First-principles data

Y$_{3}$As$_{2}$Te in #12 by linear response in r²SCAN → electron-phonon coupling λ 0.23
Sc$_{2}$GeSe in #166 by linear response in r²SCAN → electron-phonon coupling λ 0.13
MgTi$_{3}$N in #221 by linear response in r²SCAN → electron-phonon coupling λ 0.35
Sc2Rh5ZnB2 in P4/mbm by linear response in r²SCAN → electron-phonon coupling λ 0.33
Nb$_{3}$MoSe$_{8}$ in #6 by linear response in r²SCAN → electron-phonon coupling λ 2.06
Sc$_{2}$Ni$_{2}$Cd$_{3}$ in #65 by linear response in r²SCAN → electron-phonon coupling λ 0.37
Li$_{2}$Cu$_{7}$Ga$_{3}$ in #139 by linear response in r²SCAN → electron-phonon coupling λ 0.37
LiCa$_{3}$Ni in #62, spin-orbit: if heavy by linear response in r²SCAN → electron-phonon coupling λ 0.17
DyAgIn$_{2}$ in #139 by linear response in r²SCAN → electron-phonon coupling λ 0.31
Y$_{4}$ThAs$_{5}$ in #71 by linear response in r²SCAN → electron-phonon coupling λ 0.17
Ti2V3C4 in C2/m by linear response in r²SCAN → electron-phonon coupling λ 0.32
Pt7Cu in Fm-3m by linear response in r²SCAN → electron-phonon coupling λ 0.46
beta′-AgZn by linear response in r²SCAN → electron-phonon coupling λ 0.40
Sr$_{3}$Mg$_{6}$In$_{5}$ in #71 by linear response in PBEsol → electron-phonon coupling λ 0.48
Ti$_{8}$C$_{2}$N$_{3}$ in #166, spin-orbit: if heavy by linear response in r²SCAN → electron-phonon coupling λ 0.32
HoCoGe$_{3}$ in #65 by linear response in r²SCAN → electron-phonon coupling λ 0.65
Zr$_{2}$Ga$_{3}$ in #43 by linear response in r²SCAN → electron-phonon coupling λ 0.36
ZrPt$_{6}$Ga in #123 by linear response in r²SCAN → electron-phonon coupling λ 0.29
ThNbSi$_{3}$ in #194 by linear response in r²SCAN → electron-phonon coupling λ 0.25
La4Mg in I4/m, spin-orbit: if heavy by linear response in r²SCAN → electron-phonon coupling λ 1.87
antiperovskite La$_{3}$InO by linear response in r²SCAN → electron-phonon coupling λ 0.32
rock-salt lanthanum monoxide by linear response in PBEsol → electron-phonon coupling λ 0.56 [experiment: electron–phonon coupling constant = 0.68 (polycrystal, by McMillan's formula, McMillan equation)]
Ti$_{8}$ON$_{7}$ in #225 by linear response in r²SCAN → electron-phonon coupling λ 0.66
Rh3Se8 in R-3 by linear response in r²SCAN → electron-phonon coupling λ 0.24
YZr$_{4}$N$_{4}$ in #87 by linear response in r²SCAN → electron-phonon coupling λ 0.56
Zr$_{3}$ON in #12, spin-orbit: if heavy by linear response in r²SCAN → electron-phonon coupling λ 0.66
Ti3SiO in Cmcm by linear response in r²SCAN → electron-phonon coupling λ 0.26
NbMoC in #43 by linear response in r²SCAN → electron-phonon coupling λ 0.47
Hf3NbC2N2 in R-3m by linear response in r²SCAN → electron-phonon coupling λ 0.73
HfTiN in #65 by linear response in r²SCAN → electron-phonon coupling λ 0.41
Sr$_{2}$Ag$_{3}$Al in #8 by linear response in r²SCAN → electron-phonon coupling λ 0.40
NaHg$_{7}$ in #225 by linear response in r²SCAN → electron-phonon coupling λ 0.99